YInSe3 (space group P3m1) was studied in MACE-MPA-0+D3(BJ) (machine-learned potential), where its lowest optical phonon at the zone centre (negative if imaginary) equals 29.32 cm⁻¹.
orthorhombic CaNiGa₂ (space group #63) (lattice parameters set to CaZnGa₂ values) was studied in DFT (r2SCAN), where its density of states within about 0.2 eV of the Fermi level equals 0.502 states/eV per atom.
tetragonal MnFeZnAl₃ (space group #139) was studied in DFT-PBEsol (remark: without LO-TO splitting), where its top optical phonon equals 380 cm⁻¹.
Experimentally, LaZrNO2 (Pnma) has a band gap of 2.8 eV. orthorhombic LaZrNO₂ (space group #24) was studied in hybrid DFT (HSE06), where its calculated band gap equals 3.31 eV.
Au2In2B (space group Immm) was studied in DFT-PBEsol (remark: without LO-TO splitting), where its top optical phonon equals 522 cm⁻¹.
Within r²SCAN+D3(BJ), YOI (space group Pmmn) (remark: without LO-TO splitting) is found to have a top optical phonon of 506 cm⁻¹.
wurtzite-derived Zn₃MoN₄ ((001)-plane biaxial strain: -2%) was studied in DFT (r2SCAN) (remark: without LO-TO splitting), where its top optical phonon equals 862 cm⁻¹.
Within PET-OMat-S (machine-learned potential), rhombohedral ZnGePAs (space group #160) is found to have an elastic constant C44 of 27.98 GPa, a Poisson's ratio (Hill average) of 0.259, a longitudinal speed of sound in a polycrystal of 4.793 km/s, a transverse speed of sound in a polycrystal of 2.733 km/s and an elastic Debye temperature of 321.9 K.